Simulation summary

Calculations on Tl3NbO4 (Pmn21) with hybrid DFT (HSE06) yield a mean atomic volume of 22.9 Å3/atom.

With r2SCAN+rVV10, we obtain for InOF (P63mc) a mean atomic volume of 12.1 Å3/atom. In the lab, InOF (Fddd) shows a volume of 12.48 Å³/atom (diffraction).

With r2SCAN+rVV10, we obtain for BiScSe (bismuth scandium selenide) (P4/nmm) a mean atomic volume of 25.2 Å3/atom.

With DFT (r2SCAN), we obtain for Ta3Co4Be7Si (tantalum cobalt beryllium silicide) (Fm-3m) a mean atomic volume of 10.7 Å3/atom.